DFT results

| crystal | space group | system | method | remark | result | experiment |
|---|---|---|---|---|---|---|
| W2MoS4Se2 | P3m1 | - | PBE+D3(BJ) | - | volume per atom 18.1 Å³ per atom | - |
| Hf2TiGeO8 | P2 | uniaxial strain ∥ [001]: -0.75% | PET-MAD-S 1.6 (machine-learned potential) | - | E_strained − E_unstrained 0.203 meV/atom; uniaxial normal stress (compression negative) -0.705 GPa | - |
| SnGe2SeTe2 | P3m1 | +1.8% [0001]/[1-100] shear strain | LDA | - | calculated minimum vertical band gap 0.157 eV | - |
| K4Bi3 | Cmcm | - | PET-OMat-S (machine-learned potential) | without LO-TO splitting | highest phonon wavenumber at q = 0 (without LO–TO splitting) 123 cm-1 | - |
| LiMg2Mn3O8 | R3m | - | PBEsol | - | lattice parameter along the a axis 5.728 angstrom; unit cell dimension c 14.51 angstrom; density ρ 4.210 g cm⁻³; ⟨dNN⟩ 1.920 angstrom | - |
| CsPbI3 | I4/mcm | +3.6% strain along the [100] axis, no transverse cell relaxation | rSCAN | - | calculated minimum vertical band gap 1.810 eV | - |
| NiAs | P6_3/mmc | in the MnAs lattice | rVV10 | - | near-Fermi-level density of states (DOS, window half-width ≈ 0.2 eV) 0.593 states/eV per atom; avg. Fermi velocity vF 5.550 10⁵ m/s; highest spin moment of any atom 0.000 μ_B | - |
| VPtTe4 | C2/m | - | optB88-vdW | - | calculated bandgap 0.00 eV | - |
| In4GaP2Sb3 | R3m | - | PBE+D3(BJ) | - | E_f -0.07 eV/atom | - |
| InAlO3 | Cm | biaxially strained by +2% in the (010) plane | PBE | - | calculated minimum vertical band gap 1.797 eV | - |
| rock-salt ScBi | Fm-3m | - | PBE | - | near-Fermi-level density of states (DOS, window half-width ≈ 0.2 eV) 0.195 states/eV per atom; avg. Fermi velocity vF 6.450 10⁵ m/s | - |
| TiCoGe | P-62m | biaxially strained by +1.5% in the (0001) plane | PBE | - | lattice parameter along the a axis 6.269 angstrom; unit cell dimension c 3.686 angstrom; density ρ 7.125 g cm⁻³; ⟨dNN⟩ 2.477 angstrom; distance from germanium to the closest atom in its first coordination shell 2.398 angstrom; distance from germanium to the furthest atom in its first coordination sphere 2.674 angstrom | unstrained TiCoGe (Fe2P type, hexagonal, P-62m): a = 6.222, c = 3.727 Å (X-ray diffraction) |
| MgCu2-type ScAl2 | - | - | PBE | without LO-TO splitting | highest phonon wavenumber at q = 0 (without LO–TO splitting) 460 cm-1 | - |
| In3Ga3As5Sb | Cm | +1.5% uniaxial strain along [010] | GFN1-xTB (tight binding) | - | volume per atom 25.8 Å³ per atom | - |
| Sc2Ge2Te5 | P-3m1 | uniaxial strain ∥ [1-100]: -4.5% | rev-vdW-DF2 | - | lattice parameter along the a axis 4.041 angstrom; unit cell dimension c 17.28 angstrom; density ρ 5.775 g cm⁻³; ⟨dNN⟩ 2.884 angstrom; distance from tellurium to the closest atom in its first coordination shell 2.816 angstrom; distance from tellurium to the furthest atom in its first coordination sphere 3.067 angstrom | - |
| CsCl-type MgPd | Pm-3m | +1% uniaxial strain along [001] | EAM (force field) | without LO-TO splitting | highest phonon wavenumber at q = 0 (without LO–TO splitting) 282 cm-1 | - |
| zinc blende Si0.5Sn0.5 | - | - | PET-MAD-S 1.6 (machine-learned potential) | - | E − E(R3m) -39.27 meV/atom | - |
| PdRuNi2Ge2Si2 | Pm | under an applied pressure of 10 GPa | PBE | - | near-Fermi-level density of states (DOS, window half-width ≈ 0.4 eV) 0.261 states/eV per atom | - |
| Ruddlesden-Popper Ba2ZrO4 | I4/mmm | - | vdW-DF | - | volume per atom 17.9 Å³ per atom | volume = 17.16 Å³/atom (diffraction) |
| HfSi3O8 | C222 | - | PBEsol | without LO-TO splitting | highest phonon wavenumber at q = 0 (without LO–TO splitting) 932 cm-1 | - |
| Ge3Ta5C5Sn3 | P3m1 | - | rev-vdW-DF2 | - | near-Fermi-level density of states (DOS, window half-width ≈ 0.4 eV) 0.546 states/eV per atom | - |
| 2H-LiNbS2 | - | uniaxial strain ∥ [11-20]: -3.6% | PBEsol | - | average Poisson strain 0.827 % | - |
| calcite-type FeBO3 | - | FM state | PBEsol | - | calculated bandgap 0.00 eV | - |
| ordered Ba0.75Ca0.25Cl2 | Pm-3m | - | PBE | - | density ρ 3.223 g cm⁻³; ⟨dNN⟩ 3.052 angstrom; lattice parameter along the a axis 7.237 angstrom; mean distance d_avg of the 10 nearest atoms from the Cl site 3.425 angstrom | - |
| AlB2-type ScB2 | - | uniaxial strain ∥ [11-20]: +2% | SevenNet-l3i5 (machine-learned potential) | - | volume per atom 10.2 Å³ per atom | unstrained ScB2 (P6/mmm): volume = 10.08 Å³/atom (diffraction) |
| Sr2HfTiO6 | Fm-3m | biaxially strained by +2.4% in the (111) plane | PBE | - | reciprocal of the direction-averaged inverse hole effective mass 1.290 m₀; mean biaxial stress (tension positive) 7.164 GPa | - |
| Zn6S2SeTe3 | Cm | - | PBEsol | - | electron effective mass 0.11 m₀ | - |
| WO3 | Pm-3m | - | PBE | - | E_f -2.13 eV/atom | formation enthalpy = -843 kJ/mol (ReO3 type) |
| β-GaS | P63/mmc | +4.5% biaxial strain in the (0001) plane, other dimensions held | PBE+D3(BJ) | - | calculated minimum vertical band gap 0.812 eV | unstrained GaS (P63/mmc): smallest direct gap = 2.83 eV (single crystal, 298 K, peak position, possibly excitonic, reflection peak) |
| Pb2ZrHfO6 | P4mm | - | r2SCAN | - | reciprocal of the direction-averaged inverse hole effective mass 0.597 m₀ | - |
| AlB3N2P2 | Pmm2 | - | PBEsol+D3(BJ) | - | E_f -0.19 eV/atom | - |
| rock salt LaN | - | - | PBEsol | - | G_VRH 69.42 GPa; Hill Young's modulus EH 176.8 GPa; C11 221.9 GPa; C12 84.23 GPa; C44 69.82 GPa | - |